Calculated properties

TiNbC in R3m, neutral titanium vacancy (site 1 of 2), 24 atoms/cell by r2SCAN meta-GGA => avg. 1NN radial relaxation around the defect (+ outward, − inward) 0.027 Å, displacement d_max of the most displaced host atom 0.079 Å
Ti5VC3N3 in Pm, neutral titanium vacancy (next to 1 C and 5 N), 24 atoms/cell by DFT (PBEsol) => electronic DOS in a window of about ±0.4 eV centered on the Fermi energy 0.290 states/eV per atom
Mg2Si in Fm-3m by PET-OMat-S (machine-learned potential) => isotropic shear modulus μ (Hill approximation) 45.83 GPa, E_VRH 110.0 GPa, C11 127.0 GPa, C12 28.32 GPa, C44 43.65 GPa, ν (Hill average) 0.200; vs experiment: shear modulus = 47.6 GPa (Voigt average from measured stiffnesses), Young's modulus = 120 GPa (antifluorite), C11 = 121 GPa (single crystal, 298 K, adiabatic), C12 = 22 GPa, C44 = 46.4 GPa (sound velocities), Poisson's ratio = 0.18
baddeleyite-type titanium dioxide, tin-on-titanium substitution, 1 out of 8 by DD-r²SCANH => computed largest gap near E_F 4.197 eV, computed ε(lowest unoccupied) − ε(highest occupied) 4.197 eV; vs experiment: undoped TiO2 (phase not stated): band gap = 3.0 eV (298 K)